DFT results

## TiAl3MgN5 in R3m, no. 160
HSE results
theoretical band gap: 2.18 eV

## MgLi2F4 in I4/mmm, no. 139
r²SCAN results
theoretical minimum vertical gap between the valence and conduction bands: 8.90 eV

## PdLi2F6 in P-31m, no. 162
r2SCAN+rVV10 results
theoretical minimum vertical gap between the valence and conduction bands: 2.68 eV

## Y3Mg3BeSi2 in P-62m
r²SCAN results
formation enthalpy: -0.47 eV/atom

## WAlKO5 in P-3m1, no. 164
r²SCAN results
cell volume per atom: 14.8 A^3/atom

## PbCd3Ca2 in P63/mmc, no. 194
GGA-PBE results
ρ: 6.30 g/cc
decomposition energy (negative if stable): 42 meV per atom
atomisation energy per atom: 1.83 eV/atom
density of states at the Fermi level: 0.45 per eV per atom

## ReTl2Cl6 in Fm-3m, no. 225
r2SCAN+rVV10 results
net spin moment: 0.00 Bohr magnetons per atom

## PdNiNa2F6 in P21/c, no. 14
r2SCAN+U results
formation enthalpy: -2.33 eV/atom

## VNbK2Cl6 in C2/m, no. 12
r2SCAN+U results
formation enthalpy: -1.75 eV/atom

## LiMnCo2 in Fm-3m
r²SCAN results
maximum atomic magnetic moment μ_max: 2.93 μ_B
magnetization: 0.00 T
absolute spin polarisation at the Fermi level: 0.0 %
E(lowest non-FM order) − E(FM): -18 meV per magnetic atom

## Ag3PS4 in Pmn21, no. 31
r2SCANh results
theoretical band gap: 2.20 eV
measured: band gap 2.43 eV (powder, diffuse reflectance)

## ScCuGa in Pnma
GGA-PBE results
ρ: 5.89 g/cc
decomposition energy (negative if stable): -53 meV per atom
atomisation energy per atom: 3.94 eV/atom
density of states at the Fermi level: 0.49 per eV per atom

## Ni3CeTe6 in R-3, no. 148
r²SCAN results
maximum atomic magnetic moment μ_max: 1.05 μ_B
magnetization: 0.00 T
absolute spin polarisation at the Fermi level: 0.0 %
E(lowest non-FM order) − E(FM): -11 meV per magnetic atom

## α-KNO3 in Pnma
HSE results
theoretical minimum vertical gap between the valence and conduction bands: 4.96 eV

## NiNaO2 in Pmmn, no. 59
r2SCAN+rVV10 results
net spin moment: 0.00 Bohr magnetons per atom

## WSi2N4 in P63/mmc, no. 194
r²SCAN results
net spin moment: 0.00 Bohr magnetons per atom

## GaAlP2 in I-42d
GGA-PBE results
net spin moment: 0.00 Bohr magnetons per atom

## MoNbO4 in I41md, no. 109
r²SCAN results
formation enthalpy: -2.43 eV/atom

## AuLiS2 in C2/m, no. 12
HSE06+D3 results
formation enthalpy: -0.50 eV/atom

## B4H4S6 in P1, no. 1
r²SCAN results
ρ: 1.48 g/cc
decomposition energy (negative if stable): 68 meV per atom
atomisation energy per atom: 4.04 eV/atom

## β-Li3N in P63/mmc, no. 194
r²SCAN results
clamped-ion permittivity ε∞ computed with the r2SCAN functional: 4.86

## C3HS2Cl3 in P-1, no. 2
r2SCAN+D4 results
net spin moment: 0.00 Bohr magnetons per atom

## Ag3GeS3 in R-3, no. 148
GGA-PBE results
ρ: 4.31 g/cc
decomposition energy (negative if stable): 63 meV per atom
atomisation energy per atom: 3.06 eV/atom

## KSi2N3 in Pbcn, no. 60
r²SCAN results
net spin moment: 0.00 Bohr magnetons per atom